{"compound": "monoclinic Cu2HfTe3", "space_group": "No. 9", "method": "HSE06", "net moment [μB/atom]": 0.00}
{"compound": "orthorhombic copper sesquioxide (Cu2O3)", "space_group": "No. 43", "system": "temperature: 600, bands: hse06, doping: 21", "method": "Boltzmann transport at a constant relaxation time (r2SCAN's bands fitted to HSE06's, with spin-orbit coupling)", "Seebeck coefficient with 10²¹ holes per cm³ at 600 K from the bands alone [μV/K]": 259, "conductivity mass with 10²¹ holes per cm³ at 600 K [mₑ]": 5.99, "complexity factor with 10²¹ holes per cm³ at 600 K": 1.5, "peak power factor with holes at 600 K for 10 fs [μW/(cm K²)]": 31.5, "peak power factor with holes at 600 K for 10 fs along the best axis [μW/(cm K²)]": 41.2, "ratio of the best axis's peak power factor with holes at 600 K to the worst axis's at that doping": 1.9}
{"compound": "Cd2In6Sn2AsP9", "space_group": "P1", "system": "(102) surface", "method": "r2SCAN+rVV10", "surface energy [J/m2]": 0.89}
{"compound": "Ta6Si5", "space_group": "Ibam", "method": "r2SCAN", "density [g/cm³]": 11.97, "energy above competing phases [meV/atom]": 91, "cohesive energy [eV/atom]": 6.98, "states at Fermi level [per eV per atom]": 0.44}
{"compound": "Li3GaF6", "space_group": "P21/c", "lab value": "Li3GaF6 (C2/c): volume 10.22 Å³/atom (293 K, diffraction)", "method": "r2SCAN+D4", "volume [Å³/atom]": 9.4}
{"compound": "orthorhombic YB2C", "space_group": "No. 55", "method": "r2SCAN", "density [g/cm³]": 4.73, "energy above competing phases [meV/atom]": -8, "cohesive energy [eV/atom]": 6.64, "states at Fermi level [per eV per atom]": 0.20}
{"compound": "tetragonal Ac2PbSe", "space_group": "No. 141", "method": "r2SCAN+rVV10", "density [g/cm³]": 8.49, "energy above competing phases [meV/atom]": -13, "cohesive energy [eV/atom]": 4.86, "states at Fermi level [per eV per atom]": 0.16}
{"compound": "hexagonal Hf2InP", "space_group": "No. 194", "method": "r2SCAN", "net moment [μB/atom]": 0.00}
{"compound": "tetragonal Tl2ZnSiTe4(321)", "space_group": "No. 121", "method": "r2SCAN", "surface energy [J/m2]": 0.24}
{"compound": "SrYTiN3", "space_group": "C2/c", "method": "r2SCAN", "density [g/cm³]": 4.80, "energy above competing phases [meV/atom]": 81, "cohesive energy [eV/atom]": 5.81}
{"compound": "monoclinic LuCdF5", "space_group": "No. 15", "method": "PBE0", "electronic permittivity": 2.09, "lowest optical vibration at Γ [cm⁻¹]": -30, "highest vibration at Γ, with the longitudinal shift [cm⁻¹]": 578}
{"compound": "monoclinic Al3Te5", "space_group": "No. 4", "system": "gap: HSE06, wavelength: 248, period: 100, width: 30, height: 150", "method": "r2SCAN with the gap of HSE06, with independent particles", "film's refractive index n at 248 nm": 2.91, "film's extinction coefficient k at 248 nm": 2.04}
{"compound": "cubic Mg7VO8", "space_group": "No. 225", "method": "r2SCAN+U", "density [g/cm³]": 3.84, "energy above competing phases [meV/atom]": 8}
{"compound": "O1-nickel(IV) oxide", "method": "AMSET without the carriers' screening of phonons (r2SCAN's bands fitted to HSE06's, with spin-orbit coupling)", "share of polar phonons in the pure crystal's scattering of holes at 600 K [%]": 54, "ratio of the best axis's peak power factor with holes at 600 K by AMSET to the worst axis's at that doping": 1.0, "peak power factor with holes at 600 K by AMSET along the best axis [μW/(cm K²)]": 34.1, "conductivity with 10¹⁹ holes per cm³ at 600 K by AMSET [S/cm]": 11, "mobility with 10¹⁹ holes per cm³ at 600 K by AMSET [cm²/(V s)]": 7}
{"compound": "orthorhombic SrCu2O4", "space_group": "No. 65", "method": "HSE06", "energy of formation [eV/atom]": -1.23}
{"compound": "cubic DyMnNi4", "space_group": "No. 216", "method": "r2SCAN", "density [g/cm³]": 9.27, "energy above competing phases [meV/atom]": 13, "states at Fermi level [per eV per atom]": 0.81}
{"compound": "orthorhombic Y3Ru3Ga", "space_group": "No. 63", "method": "r2SCAN", "phonon-limited resistivity at 300 K along the best direction in r2SCAN, with any correction for spin-orbit coupling [μΩ cm]": 66.14}
{"compound": "NaSi2N3", "space_group": "Cmc21", "method": "r2SCAN+rVV10", "bulk modulus [GPa]": 202}
{"compound": "LuAlO3", "space_group": "P63/mmc", "lab value": "LuAlO3 (orthorhombic, Pnma): static permittivity 12 (film, accumulation capacitance)", "method": "HSE06", "static permittivity": 13.9}
{"compound": "orthorhombic Ta3NbMo2C2N4", "space_group": "No. 38", "method": "Meep, on r2SCAN", "wire-grid extinction ratio at 365 nm [dB]": 49.8, "wire-grid transmittance at 365 nm [%]": 58}
{"compound": "monoclinic Li10Au3Zn4GaAl2As10", "space_group": "No. 5", "method": "HSE06", "volume [Å³/atom]": 17.7}
{"compound": "CsScBr4", "space_group": "P21/c", "system": "temperature: 300", "method": "Boltzmann equation in PET-MAD, on a structure that the potential relaxed and DFT didn't", "share of the lattice thermal conductivity that is tunnelling between modes at 300 K by the Boltzmann equation in a learned potential [%]": 45.31, "share of the heat-carrying phonons' scattering that is by four-phonon collisions at 300 K by the Boltzmann equation in a learned potential [%]": 16.8, "free path beyond which half of the heat is carried at 300 K by the Boltzmann equation in a learned potential [nm]": 2.5, "lattice thermal conductivity along a at 300 K by the Boltzmann equation in a learned potential [W/(m K)]": 0.20, "lattice thermal conductivity along b at 300 K by the Boltzmann equation in a learned potential [W/(m K)]": 0.44, "lattice thermal conductivity along c at 300 K by the Boltzmann equation in a learned potential [W/(m K)]": 0.18}
{"compound": "hexagonal Tb4YN3", "space_group": "No. 194", "method": "r2SCAN", "remark": "4f moments left out", "largest atomic moment [μB]": 0.33, "magnetisation [T]": 0.00, "size of the spin polarisation at Fermi level [%]": 0.00, "lead of parallel spins over the best other order [meV per magnetic atom]": -9}
{"compound": "WMoS4", "space_group": "Pmmn", "method": "HSE06+D3", "energy of formation [eV/atom]": -0.94}